First-principles data

In experiments on MgTiO3 (R-3), the bulk modulus is 161 GPa (single crystal, high-pressure single-crystal X-ray diffraction). We ran PBEsol on lithium niobate-type MgTiO₃ and found that its bulk modulus is 171 GPa. In the lab, unstrained SiC (α, wurtzite, P63mc) shows an electron mass of 0.6 m_e. When 27R-SiC (+3% (0001) biaxial strain, out-of-plane dimension fixed) is calculated with LAK, the electron effective mass is 0.40 electron masses. When HfZrCN (space group R3m) is calculated with SCAN (remark: doubtful: it includes the strain energy of another functional's geometry), the formation energy is -1.59 eV per atom. We ran PBE+U on Mn3AgO6 (space group Cc) and found that its volume is 13.8 Å³ per atom. We ran PBEsol on TiC (space group No. 186) and found that its density of states within about 0.2 eV of the Fermi level is 0.124 states/eV per atom. When KLuS₂ (space group No. 166) (external pressure of 2 GPa) is calculated with PBEsol, the hole mass (harmonic mean over directions) is 0.452 m_e. When B1 ScP is calculated with PBE, the density of states within about 0.2 eV of the Fermi level is 0.128 states/eV per atom, the shear modulus (Hill average) is 63.70 GPa, the Young's modulus (Hill average) is 157.0 GPa, the elastic constant C11 is 219.5 GPa, the elastic constant C12 is 36.78 GPa and the elastic constant C44 is 49.87 GPa. In experiments on Rb2SnCl6 (Fm-3m), the optical gap is 4.42 eV (powder, diffuse reflectance). We ran GLLB-SC on vacancy-ordered double perovskite Rb₂SnCl₆ and found that its computed band gap is 4.80 eV. We ran PET-OMat-S+D3(BJ) (machine-learned potential) on lithium niobate-type ZnGeO₃ and found that its volume is 9.8 Å³ per atom. As measured, LiAlO2 (P41212) has a volume of 10.43 Å³/atom (345 K, diffraction). When α-LiAlO2 (space group R-3m) is calculated with LDA, the volume is 7.8 Å³ per atom. When a sheet of WMoSe4 is calculated with LDA, the computed band gap is 1.54 eV. When a 2D form of HfS₂ (uniaxial ε = +4% along the shortest lattice translation) is calculated with PBEsol, the ionization energy is 6.29 eV. As measured, AlAs (F-43m) has an electronic permittivity of 8.5. When WZ AlAs is calculated with PBEsol, the lowest optical phonon at the zone centre (negative if imaginary) is 67.04 cm⁻¹ and the mean electronic relative permittivity is 9.530. We ran PBEsol on Y₂Sc₃N₅ (space group No. 12) ([100] axis strained uniaxially by +3%) and found that its lattice constant a is 11.18 Å, its lattice constant b is 3.263 Å, its lattice constant c is 8.075 Å, its density is 5.013 g/cm³, its mean distance to the nearest neighbour is 2.248 Å and its shortest distance from Y to its first shell of neighbours is 2.339 Å. We ran PBE on hexagonal perovskite CsMgCl₃ (+1% (0001) biaxial strain, out-of-plane dimension fixed) and found that its lowest optical phonon at the zone centre (negative if imaginary) is 26.85 cm⁻¹ and its mean electronic relative permittivity is 2.589. When ordered Ta₀.₁₂₅Nb₀.₈₇₅P (space group No. 42) is calculated with revTPSS, the volume is 15.7 Å³ per atom. When Co2Pt2GeSi3 (space group Pm) is calculated with r²SCAN (remark: doubtful: it includes the strain energy of another functional's geometry), the formation energy is -0.50 eV per atom. When Al₃RhN (space group No. 221) is calculated with PBE, the computed band gap is 0.00 eV. When a sheet of SnSTe is calculated with PBE, the mean distance to the nearest neighbour is 2.743 Å, the height between the outermost atoms is 3.771 Å, the lattice constant a is 3.858 Å, the lattice constant b is 6.820 Å and the mean distance from the Sn site to its first shell of neighbours is 2.648 Å. When SnSi7C8 (space group P3m1) (+2.4% biaxial strain in the (0001) plane) is calculated with r2SCAN+SOC, the computed band gap is 1.39 eV. When Cd2InGa3O8 (space group R-3m) is calculated with MACE-MPA-0 (machine-learned potential), the lowest optical phonon at the zone centre (negative if imaginary) is 101.4 cm⁻¹. When delafossite CuTaN₂ (space group No. 166) (under uniaxial strain of -3% in the [11̄00] direction, other dimensions fixed) is calculated with r²SCAN (remark: doubtful), the electron effective mass is 0.31 electron masses. When Sr₄RhSbO₈ (space group No. 12) is calculated with r²SCAN, the volume is 14.2 Å³ per atom. We ran PBE on ordered Al₀.₅In₀.₅Cu (space group No. 10) and found that its formation energy is 0.10 eV per atom.